PBE gives GaAl2 in P-3m1 (+3% uniaxial strain along [0001]) a ⟨ε⊥⟩ of -0.447 %.
GFN1-xTB (tight binding) predicts that B1 titanium carbide (+2% biaxial strain in the (111) plane) has an E_strained − E_unstrained of 11.64 meV per atom and an avg. in-plane stress (+ = tension) of 9.151 GPa.
PBE gives Mg6CoNi2 in P2 (+1% biaxial strain in the (001) plane) a magnetic moment per atom of 0.12 μ_B/atom.
GW (G0W0 from PBEsol) gives CaAl2HfO6 in Imm2 a calculated E_gap of 6.33 eV.
LDA gives ordered In0.6Al0.4As0.4Sb0.6 in R3m (-2% biaxial strain in the (0001) plane) a calculated E_gap of 0.00 eV.
PET-OMat-S (machine-learned potential) gives EuPbTe2 in R-3m (+1.6% uniaxial strain along [0001]) an E_strained − E_unstrained of 0.928 meV per atom and a σ_uniaxial (tensile > 0) of 0.526 GPa.
PBEsol predicts that In2GaP2As in I-4m2 has a unit-cell edge length a of 4.090 Å, a unit cell dimension c of 17.50 Å, a ρ of 4.948 g/cm^3 and a nearest-neighbor distance averaged over all atoms of 2.483 Å.
In the lab, In0.5Ga0.5P (alloy, F-43m) shows a band gap of 1.92 eV (298 K, totally disordered alloy, near 1:1 Ga:In). MS2 predicts that ordered In0.5Ga0.5P in P3m1 has a calculated Eg (direct) of 1.320 eV.
PBEsol gives Ni3Cu3Al2 in P-4m2 (-0.5% biaxial strain in the (110) plane) a unit-cell edge length a of 3.652 Å, a unit cell dimension c of 6.784 Å, a ρ of 7.723 g/cm^3, a nearest-neighbor distance averaged over all atoms of 2.475 Å, a shortest bond length from Ni to its first coordination sphere of 2.458 Å and a distance from Ni to its farthest first-shell neighbor of 2.594 Å.
r²SCAN predicts that CsKCl2 in Cmcm has a heat of formation of -2.19 eV per atom.
PET-OMat-S (machine-learned potential) gives Ag2CoSn in P4/nmm a Voigt–Reuss–Hill shear modulus of 24.49 GPa, a Young's modulus (Voigt–Reuss–Hill average) of 67.56 GPa, an elastic stiffness c11 of 137.0 GPa, an elastic stiffness c12 of 75.76 GPa, an elastic stiffness c13 of 82.68 GPa and an elastic stiffness c33 of 96.84 GPa.
Measurements on Cu2O (Pn-3m) find a volume of 12.97 Å³/atom (diffraction). MACE-MPA-0 (machine-learned potential) gives Cu2O in Pn-3m a volume per atom of 13.2 Å3/atom.